{"formula": "phenacite (Be2SiO4)", "xc": "RPBE", "effective isotropic shear modulus μ [GPa]": 94.3, "tensile modulus (isotropic) [GPa]": 238, "isotropic Poisson ratio ν": 0.261, "second-order elastic constant C11 [GPa]": 295, "second-order elastic constant C12 [GPa]": 119, "second-order elastic constant C13 [GPa]": 77.7, "experiment": "shear modulus = 98.9 GPa (phenacite, single crystal, 298 K, isotropic average), C11 = 341.9 GPa (phenacite, single crystal, 298 K), C12 = 148 GPa, C13 = 136 GPa"}